{"compound": "GeSb2STe3", "space_group": "R3m", "system": "sheet, 1 layer", "method": "HSE06", "remark": "doubtful", "electron affinity [eV]": 5.1}
{"compound": "AlBGaSb₃", "space_group": "P3m1", "system": "(112̄0) slab, 4.1 Å film", "method": "PBEsol", "surface energy [J/m²]": 0.5}
{"compound": "CaCuP", "space_group": "P6₃/mmc", "system": "neutral V_{P}, 24-atom cell", "method": "PBEsol", "electronic DOS in a window of about ±0.4 eV centered on the Fermi energy [states/eV per atom]": 0.334}
{"compound": "Fe₃Ni₂", "space_group": "Immm", "system": "(001) slab, 6.6 Å film", "method": "PBE", "WF [eV]": 4.5}
{"compound": "ordered Ge₀.₅Si₂.₅N₄", "space_group": "Pm", "system": "C_{N} (site 1 of 8), 1 in 16", "method": "PBE", "a-axis lattice constant [Å]": 7.770, "b lattice parameter [Å]": 2.949, "cell length c [Å]": 7.804, "average nearest-neighbor distance at the 3-coordinate dopant site [Å]": 1.845, "relative variation of the volume per atom [%]": 1.340}
{"compound": "Li2O", "space_group": "Fm-3m", "system": "(111) surface, 10.7 Å film", "method": "PBE", "electron affinity [eV]": 1.0}
{"compound": "B1 MgO", "system": "(110) slab, 10.5 Å film", "method": "PBE+D3(BJ)", "remark": "doubtful: it includes the strain energy of another functional's geometry", "surface energy [J/m²]": 2.6, "experiment": "MgO (Fm-3m): mean surface energy = 1 J/m² (298 K, in vacuum or inert gas)"}
{"compound": "eta-Hf₃N₂", "system": "(112̄0) slab, 11.3 Å film", "method": "PBE", "WF [eV]": 3.2}
{"compound": "alpha-Pt₂Si", "system": "(100) slab, 6.0 Å film", "method": "PBE", "electronic DOS in a window of about ±0.2 eV centered on the Fermi energy [states/eV per atom]": 0.379}
{"compound": "Cd₂S₂SeZn", "space_group": "I4̄m2", "system": "(100) slab, 8.1 Å film", "method": "WC", "remark": "doubtful: it includes the strain energy of another functional's geometry", "surface energy [J/m²]": 0.4}
{"compound": "Ga5P2As3", "space_group": "Imm2", "system": "(100) surface, 7.9 Å film", "method": "PBE", "electron affinity [eV]": 3.9}
{"compound": "As₂CrMn", "system": "(010)-oriented slab, about 12 Å thick (on the ordered crystal's own axes)", "method": "r2SCAN", "calculated bandgap energy [eV]": 0.0}
{"compound": "AuScSSe", "space_group": "P3m1", "method": "HSE06", "calculated bandgap energy [eV]": 0.7}
{"compound": "S₂SeZn₃", "space_group": "R3", "system": "Cu_{Zn} (site 4 of 4), 1 in 12", "method": "SevenNet-0 (machine-learned potential)", "substitutional energy [eV]": 1.2}
{"compound": "TiGaCl6", "space_group": "R3", "system": "sheet, 1 layer", "method": "rVV10", "cleavage energy Ecl [J/m²]": 0.2}
{"compound": "HfNiPZr", "space_group": "P2₁/m", "system": "(010) slab, 3.6 Å film", "method": "PBEsol", "electronic DOS in a window of about ±0.2 eV centered on the Fermi energy [states/eV per atom]": 1.170}
{"compound": "MoReSe4", "space_group": "Cm", "system": "sheet, 3 layers", "method": "PBE+D3(BJ)", "cleavage energy Ecl [J/m²]": 0.6}
{"compound": "In3Al2GaS2Se4", "space_group": "Cm", "method": "SevenNet-l3i5+D3(BJ) (machine-learned potential)", "atomic volume [Å^3/atom]": 26}
{"compound": "PdInSn", "space_group": "P3m1", "system": "neutral Sn-on-In antisite, 27-atom cell, from the pure elements", "method": "PET-OMat-S (machine-learned potential)", "ΔEf [eV]": 0.0}
{"compound": "PtSi₂Ti", "system": "(010)-oriented slab, about 9 Å thick (on the ordered crystal's own axes)", "method": "PBE", "electronic DOS in a window of about ±0.2 eV centered on the Fermi energy [states/eV per atom]": 0.573}
{"compound": "ordered Mg₀.₈Cd₀.₂O", "space_group": "Immm", "method": "LDA", "orientationally averaged effective hole mass (harmonic average) [m0]": 1.753, "isotropic shear modulus μ (Hill approximation) [GPa]": 104.8, "Young's modulus (Voigt–Reuss–Hill average) [GPa]": 260.7, "ν_VRH": 0.244, "polycrystalline longitudinal sound velocity [km s⁻¹]": 7.967}
{"compound": "LiZn₃", "space_group": "P6₃/mmc", "system": "neutral V_{Zn}, 24-atom cell", "method": "r2SCAN", "mean radial displacement of the defect's first coordination shell (positive outward) [Å]": -0.013, "displacement d_max of the most displaced host atom [Å]": 0.135}
{"compound": "ordered Zr₀.₅Ti₀.₅Se₂", "space_group": "Cmmm", "method": "GFN1-xTB (tight binding)", "remark": "doubtful: it relaxed to a cell whose proportions differ from the given one's by over 8%", "calculated bandgap energy [eV]": 0.0}
{"compound": "O₅TaV", "space_group": "P2₁/m", "system": "(010) slab, 7.5 Å film", "method": "r2SCAN+rVV10", "electron affinity [eV]": 4.9}
{"compound": "As₂NiTe₂Zn", "space_group": "Pmn2₁", "method": "PET-OMat-S (machine-learned potential)", "remark": "doubtful: it relaxed to a cell whose proportions differ from the given one's by over 8%", "atomic volume [Å^3/atom]": 26}
{"compound": "ZrTi3O8", "space_group": "I-42m", "method": "PBE", "mass per unit volume [g cm⁻³]": 4.755, "mean NN distance [Å]": 1.903, "a-axis lattice constant [Å]": 4.882, "cell length c [Å]": 10.63, "average bond length from Zr to its 4 closest atoms [Å]": 2.075, "average bond length from Ti to its 4 closest atoms [Å]": 1.898}
{"compound": "InGaScAlO6", "space_group": "R3", "method": "MACE-MPA-0 (machine-learned potential)", "bulk modulus B [GPa]": 167}
{"compound": "ordered In₀.₅Al₀.₅Sb", "space_group": "R3m", "system": "(112̄0) slab, 4.5 Å film", "method": "MS2", "electron affinity [eV]": 3.7}
{"compound": "K₃O₉Sb₂Ta", "space_group": "Cmmm", "method": "MACE-MPA-0 (machine-learned potential)", "isotropic shear modulus μ (Hill approximation) [GPa]": 104.8, "Young's modulus (Voigt–Reuss–Hill average) [GPa]": 254.5, "highest Γ-point phonon frequency of the simulation cell [cm-1]": 791.5}
{"compound": "ThCl4", "space_group": "I41/amd", "system": "(110) surface, 17.9 Å film", "method": "PBEsol", "surface energy [J/m²]": 0.3}
{"compound": "ordered In₀.₅Al₀.₅N", "space_group": "P3m1", "system": "(112̄0) slab, 8.3 Å film", "method": "PBE+D3", "remark": "doubtful: it includes the strain energy of another functional's geometry", "surface energy [J/m²]": 1.6}
{"compound": "bct C", "space_group": "I4/mmm", "system": "(101) slab, 4.3 Å film, hydrogen-capped", "method": "r2SCAN+D4", "calculated bandgap energy [eV]": 3.1, "experiment": "bulk C (diamond, Fd-3m): band gap = 5.47 eV"}